Computed values

Q: What does DFT-PBEsol give for Sc$_{2}$InGaO$_{6}$ [P$\bar{3}$m1] (-1% uniaxial deformation along [0001])?
A: The theoretical band gap E$_{g}$ is 2.2 eV.

Task: estimate the DFT-HSE06 result for HfNi$_{2}$Si$_{2}$ [I4/mmm] (-2% uniaxial deformation along [001]).
Answer: theoretical band gap E$_{g}$ 0.0 eV

Q: What does GW (G0W0@r2SCAN) give for MgZn$_{3}$STe$_{3}$ [Pm]?
A: The theoretical band gap E$_{g}$ is 1.7 eV.

Q: What does vdW-DF-cx give for TaAl2 [P4/mmm]?
A: The theoretical band gap E$_{g}$ is 0.0 eV.

Task: estimate the DFT-PBEsol result for ZnCd$_{3}$STe$_{3}$ [Cm].
Answer: theoretical band gap E$_{g}$ 0.7 eV

Q: What does DFT-HSE06 give for NiSiGe [Pmn2$_{1}$] (constrained to the PtSiGe lattice)?
A: The theoretical band gap E$_{g}$ is 0.0 eV.

Q: What does DFT-HSE06 give for Si2N2O [Cmc21] (-4.5% biaxial strain in the (010) plane)?
A: The theoretical band gap E$_{g}$ is 7.4 eV.

Q: What does M05-2X give for MgSc$_{2}$GeO$_{6}$ [P$\bar{3}$m1] (-0.8% biaxial strain parallel to (0001))?
A: The theoretical band gap E$_{g}$ is 4.2 eV.

Task: estimate the DFT-HSE06 result for TaPt$_{2}$Ag [I4/mmm] (constrained to the HfPt$_{2}$Ag lattice).
Answer: theoretical band gap E$_{g}$ 0.0 eV

Q: What does AM05 give for HgAs2 [Pna21]?
A: The theoretical band gap E$_{g}$ is 0.4 eV.

Task: estimate the B1WC result for calcium monoaluminate [P2$_{1}$/m] (-2.4% uniaxial deformation along [100]).
Answer: theoretical band gap E$_{g}$ 6.6 eV

Q: What does M08-SO give for Ag$_{2}$ZrCl$_{6}$ [R$\bar{3}$] (-2% biaxial strain parallel to (0001))?
A: The theoretical band gap E$_{g}$ is 6.9 eV.

Q: What does PBEsol+D3(BJ) give for GaAl2N3 [P3m1] (+2% biaxial strain in the (0001) plane)?
A: The theoretical band gap E$_{g}$ is 2.9 eV.
In experiments on GaAl2N3 (alloy, P63mc), the band gap is 4.87 eV (film, optical transmittance and reflectance).

Task: estimate the DFT (LDA) result for Ba$_{2}$GeSe$_{4}$ [P2$_{1}$/m].
Answer: theoretical band gap E$_{g}$ 1.4 eV

Task: estimate the DFT-r2SCAN result for Cd2SnHgS2Te2 [Cm].
Answer: theoretical band gap E$_{g}$ 0.0 eV

Q: What does r2SCAN+rVV10 give for Zn$_{2}$SnSiO$_{6}$ [R3] (+3.6% biaxial strain parallel to (11$\bar{2}$0))?
A: The theoretical band gap E$_{g}$ is 2.3 eV.